DFT results

KRbBi2F8 in P2/m by DFT-PBEsol => volumetric mass density 5.453 g/cm³, average nearest-neighbour interatomic distance 2.381 Å, length of lattice vector a 7.185 Å, length of lattice vector b 4.144 Å, c-axis lattice parameter 7.499 Å, interaxial angle β in the conventional cell 108.7 °
NiLiF3 in Pm-3m by DFT-PBEsol (remark: doubtful) => volumetric mass density 3.552 g/cm³, average nearest-neighbour interatomic distance 2.088 Å, length of lattice vector a 3.856 Å, mean Li-site bond distance (CN = 12) 2.727 Å
CuBi2 in I4/mmm, #139 by PBE+D3(BJ) => volumetric mass density 11.14 g/cm³, average nearest-neighbour interatomic distance 2.936 Å, length of lattice vector a 3.386 Å, c-axis lattice parameter 12.52 Å, mean Bi-site bond distance (CN = 13) 3.355 Å
wurtzite CdS in P63mc by DFT (LDA) => volumetric mass density 4.985 g/cm³, average nearest-neighbour interatomic distance 2.499 Å, length of lattice vector a 4.086 Å, c-axis lattice parameter 6.659 Å, mean S-site bond distance (CN = 4) 2.500 Å [measured: density = 4.82 g/cm³ (300 K), a = 4.139, c = 6.719 Å (X-ray diffraction)]
W2CrReO12 in Imm2, #44 by DFT-PBEsol => volumetric mass density 6.162 g/cm³, average nearest-neighbour interatomic distance 1.785 Å, length of lattice vector a 7.392 Å, length of lattice vector b 7.409 Å, c-axis lattice parameter 7.852 Å, mean Re-site bond distance (CN = 5) 1.838 Å
TiVO4 in Cmmm, #65 by DFT-PBEsol => volumetric mass density 4.498 g/cm³, average nearest-neighbour interatomic distance 1.918 Å, length of lattice vector a 6.437 Å, length of lattice vector b 6.498 Å, c-axis lattice parameter 2.874 Å, mean V-site bond distance (CN = 6) 1.917 Å
Pb3SnTi2O9 in P4/mmm, #123 by DFT-PBEsol => volumetric mass density 8.650 g/cm³, average nearest-neighbour interatomic distance 2.123 Å, length of lattice vector a 3.980 Å, c-axis lattice parameter 11.88 Å, mean Sn-site bond distance (CN = 6) 2.019 Å
Sr3HfSn2O9 in P4/mmm, #123 by DFT (r2SCAN) => volumetric mass density 6.705 g/cm³, average nearest-neighbour interatomic distance 2.203 Å, length of lattice vector a 4.086 Å, c-axis lattice parameter 12.21 Å, mean Sn-site bond distance (CN = 6) 2.038 Å
Ga2InN3 in Immm, #71 by DFT-PBE => volumetric mass density 7.508 g/cm³, average nearest-neighbour interatomic distance 2.140 Å, length of lattice vector a 3.114 Å, length of lattice vector b 4.470 Å, c-axis lattice parameter 9.414 Å, mean Ga-site bond distance (CN = 6) 2.188 Å
ZnHgSTe in R3m, #160 by DFT-PBEsol => volumetric mass density 6.647 g/cm³, average nearest-neighbour interatomic distance 2.450 Å, length of lattice vector a 4.235 Å, c-axis lattice parameter 20.54 Å, mean Zn-site bond distance (CN = 4) 2.533 Å
ordered Ga0.25Sc0.75N in P4/mmm, #123 by DFT-PBE => volumetric mass density 4.837 g/cm³, average nearest-neighbour interatomic distance 2.193 Å, length of lattice vector a 3.169 Å, c-axis lattice parameter 8.909 Å, mean Ga-site bond distance (CN = 6) 2.222 Å
PbFe2SnO6 in P4/mmm, #123 by DFT-PBE => volumetric mass density 7.716 g/cm³, average nearest-neighbour interatomic distance 2.081 Å, length of lattice vector a 3.858 Å, c-axis lattice parameter 7.715 Å, mean Fe-site bond distance (CN = 6) 1.929 Å
ordered Sn0.5Si0.5O2 in P2, #3 by DFT (r2SCAN) => volumetric mass density 3.364 g/cm³, average nearest-neighbour interatomic distance 1.700 Å, length of lattice vector a 5.515 Å, length of lattice vector b 6.081 Å, c-axis lattice parameter 9.314 Å, interaxial angle β in the conventional cell 91.81 °
tantalum pentoxide (Ta2O5) in Cmmm, #65 by DFT-PBE => volumetric mass density 7.418 g/cm³, average nearest-neighbour interatomic distance 1.949 Å, length of lattice vector a 3.871 Å, length of lattice vector b 13.14 Å, c-axis lattice parameter 3.889 Å, shortest Ta nearest-neighbor distance 1.915 Å [measured: Ta2O5 (phase not stated): density = 8.2 g/cm³ (given as specific gravity)]
cubic perovskite LaScO3 in Pm-3m by DFT-PBE => volumetric mass density 5.685 g/cm³, average nearest-neighbour interatomic distance 2.207 Å, length of lattice vector a 4.076 Å, mean Sc-site bond distance (CN = 6) 2.038 Å [measured: LaScO3 (perovskite, Pnma): density = 5.786 g/cm³ (from unit-cell volume)]
ordered Sc0.25Al0.75N in Pm, #6 by DFT-PBE => volumetric mass density 3.264 g/cm³, average nearest-neighbour interatomic distance 1.919 Å